Simulation summary

[r2SCAN+D4] CsOH [Cmc21]: V/N = 18.3 A^3/atom
[PET-MAD (a learned potential that was trained on r2SCAN), at its own relaxed structure and not DFT's] α-SnS [Pnma]: V/N = 25.3 A^3/atom [experiment: volume = 24.54 Å³/atom (diffraction)]
[r2SCAN] CsLaP4O12 [P21]: V/N = 16.5 A^3/atom [experiment: volume = 16.23 Å³/atom (293 K, diffraction)]
[LDA] α-Cd3P2: V/N = 22.4 A^3/atom [experiment: Cd3P2 (Pn-3m): volume = 22.25 Å³/atom (diffraction)]
[r2SCAN] α-WB [I41/amd]: V/N = 10.3 A^3/atom [experiment: volume = 10.27 Å³/atom (diffraction)]
[PBE+D3] MnB4 [P21/c]: V/N = 7.1 A^3/atom [experiment: MnB4 (C2/m): volume = 7.33 Å³/atom (diffraction)]
[AM05] rock salt SrS: V/N = 27.0 A^3/atom [experiment: volume = 27.26 Å³/atom (diffraction)]
[RPBE] half-Heusler HfPtSn: V/N = 22.1 A^3/atom [experiment: volume = 20.94 Å³/atom (diffraction)]
[PBEsol, at 300 K with vibrations, on the crystal relaxed again in that] orthorhombic PbHfO3 [Pbam]: V/N = 14.0 A^3/atom [experiment: volume = 14.10 Å³/atom (100 K, diffraction)]
[r2SCAN] Heusler Co2MnSi [Fm-3m]: V/N = 10.9 A^3/atom [experiment: volume = 11.09 Å³/atom (diffraction)]
[optB86b-vdW] cubic Hf3N4 [I-43d]: V/N = 10.7 A^3/atom [experiment: volume = 10.75 Å³/atom (diffraction)]
[HSE06+D3] NaMgF3 [Pnma]: V/N = 10.9 A^3/atom [experiment: volume = 11.18 Å³/atom (150 K, diffraction)]
[rVV10] HgCl2 [Pnma]: V/N = 27.0 A^3/atom [experiment: volume = 27.37 Å³/atom (diffraction)]
[r2SCAN+rVV10] face-centered cubic Pd: V/N = 14.8 A^3/atom [experiment: volume = 14.75 Å³/atom (diffraction)]
[HSE06+D3] cubic perovskite EuTiO3: V/N = 11.5 A^3/atom [experiment: volume = 11.91 Å³/atom (diffraction)]
[optB88-vdW] rock salt BaTe: V/N = 43.3 A^3/atom [experiment: volume = 42.62 Å³/atom (diffraction)]
[PBE0] V5Si3 [I4/mcm]: V/N = 12.6 A^3/atom [experiment: volume = 13.21 Å³/atom (diffraction)]
[BEEF-vdW] Hf3Si2 [P4/mbm]: V/N = 18.1 A^3/atom
[PET-OMat (a learned potential that was trained on PBE), at its own relaxed structure and not DFT's] ErAu2 [I4/mmm]: V/N = 20.7 A^3/atom [experiment: volume = 19.94 Å³/atom (diffraction)]
[vdW-DF-cx] perovskite GdScO3: V/N = 12.4 A^3/atom [experiment: volume = 12.47 Å³/atom (diffraction)]
[optB88-vdW] rock salt RbBr [Fm-3m]: V/N = 40.4 A^3/atom [experiment: volume = 40.65 Å³/atom (diffraction)]
[r2SCAN0] A15 V3Sn [Pm-3n]: V/N = 16.7 A^3/atom [experiment: volume = 14.99 Å³/atom (diffraction)]
[LDA] beta-GaS [P63/mmc]: V/N = 20.6 A^3/atom [experiment: volume = 21.57 Å³/atom (diffraction)]
[r2SCAN] α-MnS [Fm-3m]: V/N = 17.2 A^3/atom [experiment: volume = 17.82 Å³/atom (diffraction)]
[LDA] L12 PdAu3 [Pm-3m]: V/N = 15.9 A^3/atom
[PBE0] Be [P63/mmc]: V/N = 7.9 A^3/atom [experiment: volume = 8.11 Å³/atom (diffraction)]
[HSEsol] Na2SO3 [P-3]: V/N = 12.8 A^3/atom [experiment: volume = 13.10 Å³/atom (diffraction)]
[revTPSS] Ba2YGaTe5 [Cmc21]: V/N = 35.5 A^3/atom [experiment: volume = 34.73 Å³/atom (153 K, diffraction)]
[revPBE+D3] Rb5Li6B11O22 [C2]: V/N = 12.6 A^3/atom [experiment: volume = 12.34 Å³/atom (153 K, diffraction)]
[r2SCANh] Ti3SiC2 [P63/mmc]: V/N = 11.9 A^3/atom [experiment: volume = 12.06 Å³/atom (diffraction)]
[PBEsol] CdSb [Pbca]: V/N = 28.4 A^3/atom [experiment: volume = 28.46 Å³/atom (diffraction)]
[HSE06+D3] lead chlorapatite (Pb5(PO4)3Cl): V/N = 14.8 A^3/atom [experiment: volume = 15.09 Å³/atom (diffraction)]